DFT results

Within HSE06, Ta2Cd [I4/mmm] is found to have a cell volume per atom of 19.0 A^3/atom.
CuSbF6 [P3m1] was studied in rev-vdW-DF2, where its cell volume per atom equals 17.3 A^3/atom.
monoclinic Na2Te5 [C2/m, No. 12] was studied in r2SCAN, where its cell volume per atom equals 34.1 A^3/atom.
tetragonal Ta5VAg2 [P-4m2, No. 115] was studied in PBEsol, where its cell volume per atom equals 16.9 A^3/atom.
Experimentally, unstrained Np (Pnma) has a volume of 19.22 Å³/atom (diffraction). tetragonal Np [P4/nmm, No. 129] (under biaxial strain of +3.6% in the (001) plane) was studied in HSE06, where its cell volume per atom equals 18.4 A^3/atom.
As measured, AgSbTe2 (P4/mmm) has a volume of 27.91 Å³/atom (293 K, diffraction). orthorhombic AgSbTe2 [Amm2, No. 38] was studied in SevenNet-l3i5 (machine-learned potential), where its cell volume per atom equals 28.7 A^3/atom.
Experimentally, TaSe2 (P63/mmc) has a volume of 21.58 Å³/atom (diffraction). Within r²SCAN+D3(BJ), 3R-TaSe2 is found to have a cell volume per atom of 22.1 A^3/atom.
Within MACE-MPA-0 (machine-learned potential), tetragonal Ir12Co2Ni [I4/m, No. 87] (under biaxial strain of -0.8% in the (001) plane) is found to have a cell volume per atom of 13.7 A^3/atom.
Within mBEEF, cubic LiZrCu4 [F-43m, No. 216] is found to have a cell volume per atom of 13.7 A^3/atom.
triclinic Ti10ON [P-1, No. 2] was studied in HSE06, where its cell volume per atom equals 14.8 A^3/atom.
Measurements on CO2 (Pa-3) find a volume of 14.82 Å³/atom (150 K, diffraction). cubic CO2 [Fm-3m, No. 225] was studied in rVV10, where its cell volume per atom equals 7.9 A^3/atom.
Within PBEsol, tetragonal LaZnAl2Ge [I4mm, No. 107] is found to have a cell volume per atom of 19.5 A^3/atom.